compound	space group	system	theory	remark	result	observed
monoclinic CGe5	P21	-	HISS	doubtful: it relaxed to a cell whose proportions differ from the given one's by over 8%	electronic density of states near the Fermi level (within about 0.4 eV) 0.059 states/eV per atom	-
trigonal CSe2TaV	P3m1	biaxial ε_∥ = +0.75%, (11-20) plane	HSE06+D3(BJ)	-	electronic density of states near the Fermi level (within about 0.2 eV) 0.158 states/eV per atom; strain energy 1.162 meV per atom; average in-plane stress (tensile positive) 1.605 GPa	-
trigonal Ca2MgS3	P-3m1	-	r2SCAN	-	calculated bandgap 3.0 eV	-
orthorhombic CdHfNa2Se2Te2	Fmm2	-	AM05	doubtful: it includes the strain energy of another functional's geometry	E_f -0.8 eV/atom	-
monoclinic C2F6S	P21/m	P = 2 GPa	rVV10	without LO-TO splitting	highest phonon wavenumber at q = 0 (without LO–TO splitting) 1766 cm⁻¹	-
tetragonal HfN4NbZr2	I4/mmm	-	PET-OMat-S (machine-learned potential)	-	average volume per atom 12 Å3/atom	-
rhombohedral STeY2	R-3m	-	optB88-vdW	-	E_f -1.8 eV/atom	-
tetragonal NiSbTi	P4/nmm	-	HISS+SOC	-	electronic density of states near the Fermi level (within about 0.2 eV) 0.355 states/eV per atom	-
rhombohedral Co2NiSn4	R-3m	-	r²SCAN+rVV10	-	average volume per atom 18 Å3/atom	-
trigonal AsGa3N3Sb	P3m1	in the unit cell of Ga3AlN3As	HSE06	-	electronic density of states near the Fermi level (within about 0.2 eV) 0.068 states/eV per atom	-
CaO	-	biaxial ε_∥ = -3%, (111) plane	MS0	-	average volume per atom 13 Å3/atom	unstrained CaO (Fm-3m): volume = 13.95 Å³/atom (298 K, diffraction)
Na2PtSe2	Cmc21	+2.4% uniaxial strain along [010]	r²SCAN+rVV10	-	calculated bandgap 1.1 eV	-